TaW in Cmmm, -1.2% biaxial strain in the (100) plane | DFT (PBEsol) | volume 16.3 Å³/atom
Hf2NbO6 in P-3m1 | r2SCAN meta-GGA | volume 10.5 Å³/atom
Zr3SiO8 in P2/m | r2SCAN meta-GGA | volume 11.6 Å³/atom
Cu3Fe3SSe5 in P3m1, +3% biaxial strain in the (0001) plane | rev-vdW-DF2 | volume 19.8 Å³/atom
scandium oxide (Sc2O3) in R-3 | SevenNet-0 (machine-learned potential) | volume 12.6 Å³/atom; vs expt.: Sc2O3 (Ia-3): volume = 11.92 Å³/atom (diffraction)
Ga2Al2P3As in Cm, +0.5% uniaxial strain along [001] | DFT (PBE) | volume 21.6 Å³/atom
AgCuAu2Sn2 in Cmcm | PET-OMat-S (machine-learned potential) | volume 19.9 Å³/atom
SnSi4C3Ge2 in R3m, at 2 GPa | WC | volume 15.3 Å³/atom
PbSn4Se5 in I4/mmm, -1.2% biaxial strain in the (001) plane | PET-MAD-S 1.6 (machine-learned potential) | volume 27.3 Å³/atom
NbWTe4 in P-6m2, -2% biaxial strain in the (0001) plane | rev-vdW-DF2 | volume 25.3 Å³/atom
ScAuO2 in R-3m, at 10 GPa | SevenNet-l3i5 (machine-learned potential) | volume 13.3 Å³/atom
barium hafnium sulfide (BaHfS3) in P63/mmc | DFT-LDA | volume 23.5 Å³/atom
TaNbC2 in P-6m2 | DFT (PBE) | volume 13.2 Å³/atom
PdPt3 in Pm-3m | DFT (PBE) | volume 15.5 Å³/atom
TiTaRu2 in P4/mmm, -1% biaxial strain in the (001) plane | r2SCAN meta-GGA | volume 15.0 Å³/atom
ZnIn5 in R32 | optB88-vdW | volume 26.5 Å³/atom